Simulation summary

Formula & Symmetry & Case & Theory & Remark & Result & experiment \\
\hline
3C-SiC & - & under 4 GPa pressure & r2SCAN & - & V/N 10.2 Å³/atom & SiC (F-43m) at ambient pressure: volume = 10.35 Å³/atom (diffraction) \\
ordered In$_{0.2}$Ga$_{0.8}$As & Imm2, orthorhombic & (001) plane strained biaxially by +2% & GFN1-xTB (tight binding) & - & V/N 24.6 Å³/atom & - \\
ordered CdS$_{0.25}$Se$_{0.25}$Te$_{0.5}$ & P3m1, trigonal & (0001) plane strained biaxially by +1.5% & r2SCAN & - & V/N 31.6 Å³/atom & - \\
PtNi7Ge7Si & Cm & +0.8% biaxial strain in the (001) plane & SevenNet-0 (machine-learned potential) & - & V/N 13.9 Å³/atom & - \\
HfSnO4 & P21/m & P21/m order with 60% unlike pairs & LDA & - & relative energy taking the P21/m atomic ordering with 40% unlike-species pairs as zero 10.27 meV atom⁻¹ & - \\
Ru$_{3}$Al$_{4}$ intermetallic & Cm, monoclinic & - & PBEsol & - & density of states within about 0.2 eV of the Fermi energy 0.558 states/eV per atom & - \\
BN & P-6m2, hexagonal & (0001) biaxial strain, ε$_{∥}$ = -2.4%, ε$_{⊥}$ = 0 & rev-vdW-DF2 & - & energy relative to the unstrained structure 37.25 meV atom⁻¹; average in-plane stress (tensile positive) -29.42 GPa & - \\
Sn3Se5Te & - & sheet & r2SCAN & doubtful & ionization potential 5.60 eV & - \\
W$_{2}$MoS$_{5}$Se & - & nanosheet, uniaxial ε = +1% along the shortest lattice translation & PBE & doubtful & EA 4.11 eV & - \\
cubic VO & - & in the unit cell of VN & PBEsol & - & D(E$_{F}$) 1.071 states/eV per atom; average v$_{F}$ 4.808 10⁵ m/s; single-crystal elastic constant C11 634.2 GPa; single-crystal elastic constant C12 171.4 GPa; single-crystal elastic constant C44 -82.07 GPa; largest on-site spin moment 0.000 μ_B & - \\
SrSnS2 & P21/c & - & PBE & doubtful: it includes the strain energy of another functional's geometry & ΔH$_{f}$ -1.24 eV per atom & - \\
Ag$_{2}$CuSn intermetallic & Pmm2, orthorhombic & uniaxially strained by -1% along [010] & PBEsol & - & lattice parameter a 4.628 Å; lattice constant b 5.796 Å; lattice constant c 4.999 Å; ρ 9.855 g/cm3; average distance from each atom to its closest neighbor 2.821 Å; shortest Cu nearest-neighbour distance 2.827 Å & - \\